First-principles data

[PBE0@PBE] LaBiAl2O6 (space group I-42m, tetragonal): calculated band gap = 4.51 eV
[r²SCAN+D3(BJ)] Ta3SeI7 (space group P63mc, hexagonal), at 2 GPa: calculated band gap = 0.73 eV
[vdW-DF2] SnSb2Te4 (space group R-3m, rhombohedral): calculated band gap = 0.19 eV
[hybrid DFT (HSE06)] AgGaSSe (space group P-6m2, hexagonal): calculated band gap = 0.00 eV; vs experimental value: AgGaSSe (alloy, I-42d): band gap = 2.33 eV (nanostructure, UV-vis absorption edge extrapolation)
[HSE06@PBE] 3R-gallium monoselenide: calculated band gap = 1.70 eV; vs experimental value: band gap = 2.0 eV
[HSE06@PBE] γ-Ca2SiO4 (space group Pnma): calculated band gap = 5.97 eV
[RPBE+SOC] SbGaAs2 (space group R3m, rhombohedral): calculated band gap = 0.00 eV
[hybrid DFT (HSE06)] Sc2AlN3 (space group Immm, orthorhombic), +0.5% isotropic strain within the (001) plane: calculated band gap = 1.60 eV
[mBJ] Bi3AlO6 (space group R3): calculated band gap = 3.32 eV
[PBE+D3(BJ)] SbAlPAs (space group P3m1, trigonal): calculated band gap = 0.00 eV
[HSE06@PBE] ordered Cs0.5K0.5Cl0.5I0.5 (space group R3m, rhombohedral): calculated band gap = 4.71 eV
[DFT (PBEsol)] ordered Zr0.5Ti0.5S2 (space group I-4m2, tetragonal), +2% biaxial strain parallel to (110), zero out-of-plane strain: calculated band gap = 0.00 eV